CHGNet 0.3.0 (machine-learned potential) gives cubic RbGeI3 (P = 1.5 GPa) a V/N of 40.1 Å³/atom. When RbGeI3 (Pm-3m) at ambient pressure is measured, the volume is 43.07 Å³/atom (diffraction).

PBE+D3(BJ) gives HfSSe in R3m, No. 160 (+2.4% [1-100] uniaxial strain) a V/N of 23.1 Å³/atom.

r2SCAN predicts that Ga3As2Sb in P2/m has a V/N of 20.5 Å³/atom.

LDA gives GeTa2C2Sn in P3m1, No. 156 ((0001) biaxial strain, ε = -0.5%) a V/N of 16.3 Å³/atom.

SevenNet-l3i5 (machine-learned potential) gives PbSnO2Se in P4/mmm, No. 123 a V/N of 18.8 Å³/atom.

PET-MAD-S 1.6 (machine-learned potential) gives Na4SSe in P4/mmm, No. 123 ((001) biaxial strain, ε = -2%) a V/N of 23.7 Å³/atom.

PBEsol gives HfMoN2 in P-6, No. 174 a V/N of 11.4 Å³/atom.

PBEsol predicts that RuCoNi in P3m1 has a V/N of 11.5 Å³/atom.

PBE gives ZrW2TiSi4 in Pm, No. 6 ((001) biaxial strain, ε = -0.75%) a V/N of 15.1 Å³/atom.

PET-MAD-S 1.6 (machine-learned potential) gives Zn4SeTe3 in I-42m a V/N of 27.0 Å³/atom.

WC predicts that WS3 in Pm-3m, No. 221 has a V/N of 25.1 Å³/atom.

LDA gives Si2GeSn in P3m1, No. 156 a V/N of 23.5 Å³/atom.

PBE+D3 predicts that SnSi7C8 in P3m1, No. 156 (-2% [0001] uniaxial strain) has a V/N of 10.9 Å³/atom.

PET-OMAD-S (machine-learned potential) predicts that MgReSbBi in I4/mmm, No. 139 (P = 3 GPa) has a V/N of 21.1 Å³/atom.

PBE+D3(BJ) predicts that Mg2AsCl in R3m has a V/N of 25.5 Å³/atom.

SevenNet-l3i5 (machine-learned potential) gives BaLaFe2O6 in Fm-3m (-3% uniaxial strain along [111]) a V/N of 12.4 Å³/atom.

PBE predicts that FeNiSb6 in C2/m, No. 12 has a V/N of 24.0 Å³/atom.

MACE-MPA-0 (machine-learned potential) predicts that Ru in P63/mmc, No. 194 has a V/N of 14.0 Å³/atom.

MEAM (force field) gives MnFe3Ni3Co in Pmm2, No. 25 a V/N of 11.5 Å³/atom.

PET-OMAD-S (machine-learned potential) gives SnSi3 in P-4m2, No. 115 a V/N of 23.2 Å³/atom.

PET-OMat-S (machine-learned potential) gives InGaNAs in R3m a V/N of 16.4 Å³/atom.

MACE-MPA-0 (machine-learned potential) predicts that InCo3BiS2 in R-3m, No. 166 ((0001) biaxial strain, ε = +1.5%) has a V/N of 17.0 Å³/atom.

LDA gives InAl2NP2 in I-4m2 a V/N of 17.3 Å³/atom.

SevenNet-0+D3(BJ) (machine-learned potential) predicts that WSSe in P3m1, No. 156 ((0001) biaxial strain, ε = +0.8%) has a V/N of 18.9 Å³/atom.